{"compound": "AgCdBr3", "space_group": "R-3", "method": "a hybrid's calculation of manganese's light (HSE06 ΔSCF on r2SCAN+U's structure, scaled to measurement)", "energy of Mn²⁺'s emission [eV]": 1.98}
{"compound": "CdZnBe2Te4", "space_group": "I-4", "system": "H at an interstitial site (H_i)", "method": "r2SCAN+rVV10, against HSE06's band edges", "defect's donor level, below the conduction-band bottom [eV]": 1.79, "defect's acceptor level, above the valence-band top [eV]": 1.00, "defect's deepest level, from the nearer band edge [eV]": 1.00, "formation energy of interstitial H⁺ at the valence-band top [eV]": 1.20}
{"compound": "Ca8Ti7TcO24", "space_group": "P-1", "method": "r2SCAN", "formation energy [eV/atom]": -3.32}
{"compound": "Mg3ZnTe4", "space_group": "I-42m", "method": "r2SCAN+rVV10", "shear modulus [GPa]": 15, "Young's modulus [GPa]": 41}
{"compound": "Zr3Os3SiP2", "space_group": "P-62m", "method": "r2SCAN", "volume [Å³/atom]": 15.5}
{"compound": "CaTh4(AsO4)6", "space_group": "P1", "method": "r2SCAN", "bulk modulus [GPa]": 58}
{"compound": "rhombohedral Fe2(SO4)3", "system": "neutral vacant O site (Vac_O)", "method": "r2SCAN+rVV10", "change of the net moment by a vacancy [μB]": 0.00}
{"compound": "TlGaO3", "space_group": "Pnma", "method": "r2SCAN", "density [g/cm³]": 9.65, "energy above competing phases [meV/atom]": 39, "cohesive energy [eV/atom]": 4.09}